{"formula": "CsCl-type SrTe", "sg": "Pm-3m", "case": "at 2 GPa", "xc": "DFT-LDA", "median energy of the optical transitions [eV]": 4.103}
{"formula": "Pd₄Cu₃Sn₂", "sg": "C2/m, no. 12", "case": "+2% (100) biaxial strain", "xc": "HISS", "volume [Å³ per atom]": 15.4}
{"formula": "Pb₂STe", "sg": "P2/m, no. 10", "xc": "DFT (PBEsol)", "energy relative to the C2/m order [meV/atom]": 54.20}
{"formula": "V₇Si", "sg": "I4/mmm, no. 139", "xc": "DFT (PBEsol)", "remark": "doubtful: two programs disagree under PBEsol", "reflectance at 589 nm [%]": 52.07, "extinction coefficient at 589 nm": 2.980, "extinction coefficient at 193 nm": 2.320}
{"formula": "C₁₈H₁₀Cl₂O₂S₂", "sg": "P2₁/c, no. 14", "xc": "DFT-LDA", "hole mass (harmonic mean over directions) [m_e]": 1.763}
{"formula": "MoRu₄Co₃", "sg": "Cmm2, no. 35", "case": "under an applied pressure of 1.5 GPa", "xc": "DFT (PBEsol)", "lattice constant a [Å]": 5.257, "lattice constant b [Å]": 8.226, "lattice constant c [Å]": 4.566, "density [g/cm³]": 11.39, "mean distance to the nearest neighbour [Å]": 2.528}
{"formula": "HfZr₂N", "sg": "Cmmm, no. 65", "xc": "DFT (r2SCAN)", "density [g/cm³]": 8.763, "mean distance to the nearest neighbour [Å]": 2.242, "lattice constant a [Å]": 4.717, "lattice constant b [Å]": 9.301, "lattice constant c [Å]": 3.239, "mean distance from the Zr site to its 2 nearest neighbours [Å]": 2.204}
{"formula": "Fr₃RbBrCl₃", "sg": "Amm2, no. 38", "xc": "DFT (r2SCAN)", "formation energy [eV per atom]": -2.13}
{"formula": "Ni2Pd4Cu3Al3", "sg": "P3m1", "case": "on the lattice of Ni2Pd4Cu3Sn3", "xc": "DFT (r2SCAN)", "density of states within about 0.4 eV of the Fermi level [states/eV per atom]": 0.568}
{"formula": "Rh₅Ge", "sg": "C2/m, no. 12", "xc": "rSCAN", "density of states within about 0.2 eV of the Fermi level [states/eV per atom]": 1.130}
{"formula": "Rb₂O", "sg": "I4₁/amd, no. 141", "xc": "DFT (r2SCAN)", "volume [Å³ per atom]": 28.2, "observed": "Rb2O (Fm-3m): volume = 25.52 Å³/atom (diffraction)"}
{"formula": "CdGeAs₂", "sg": "I4̄2d, no. 122", "case": "constrained to the CdGeP₂ lattice", "xc": "SCAN0", "calculated band gap [eV]": 2.06, "observed": "unstrained CdGeAs2 (I-42d): band gap = 0.52 eV (298 K)"}
{"formula": "HfZr₂SiC₄", "sg": "P3m1, no. 156", "case": "under an applied pressure of 2.5 GPa", "xc": "DFT (PBEsol)", "calculated smallest direct gap [eV]": 0.874}
{"formula": "C8H24In2N2", "sg": "P21/c", "case": "on the lattice of C8H24Al2N2", "xc": "DD-RSH-CAM", "calculated band gap [eV]": 7.45}
{"formula": "NbMo₅", "sg": "Cmmm, no. 65", "xc": "DFT (r2SCAN)", "bulk modulus [GPa]": 255}
{"formula": "Bi₂RuNiO₆", "sg": "P4/mmm, no. 123", "xc": "DFT (r2SCAN)", "volume [Å³ per atom]": 11.9}
{"formula": "WTeO₆", "sg": "P3, no. 143", "xc": "DFT-LDA", "remark": "doubtful: it includes the strain energy of another functional's geometry", "energy relative to the R-3 order [meV/atom]": -4.581}
{"formula": "Cu₂HgSnTe₄", "sg": "Aem2, no. 39", "xc": "BEEF-vdW", "calculated band gap [eV]": 0.00}
{"formula": "PbSrSc4O8", "sg": "P-31m", "xc": "DFT (r2SCAN)", "volume [Å³ per atom]": 16.6}
{"formula": "NbW4CrN6", "sg": "P-6m2", "case": "no spin", "xc": "SCAN", "remark": "doubtful: it includes the strain energy of another functional's geometry", "energy relative to the ferromagnetic start [meV per Cr atom]": -252.8}
{"formula": "Mg₂ZrAu", "sg": "I4/mmm, no. 139", "xc": "WC", "density of states within about 0.2 eV of the Fermi level [states/eV per atom]": 0.411}
{"formula": "Rb₂BaPtO₄", "sg": "I4̄m2, no. 119", "xc": "OFR2", "remark": "doubtful: a missing or small moment may come from starting with too little spin, or none", "formation energy [eV per atom]": -1.47}
{"formula": "MoCo₅", "sg": "Cmmm, no. 65", "case": "+3% (100) biaxial strain", "xc": "DFT (PBEsol)", "density of states within about 0.2 eV of the Fermi level [states/eV per atom]": 1.305, "spin polarisation near the Fermi level [%]": -28.86, "largest spin moment on one atom [μB]": 1.194, "energy relative to the unstrained cell [meV/atom]": 17.15, "mean in-plane stress, positive in tension [GPa]": 8.068}
{"formula": "Ti₃MnPt₁₂", "sg": "Im3̄m, no. 229", "case": "constrained to the MnCr₃Pt₁₂ lattice", "xc": "DFT (PBEsol)", "elastic constant C44 [GPa]": 163.7, "largest spin moment on one atom [μB]": 3.999, "Poisson's ratio (Hill average)": 0.307, "longitudinal speed of sound in a polycrystal [km/s]": 5.034, "transverse speed of sound in a polycrystal [km/s]": 2.654, "elastic Debye temperature [K]": 362.9}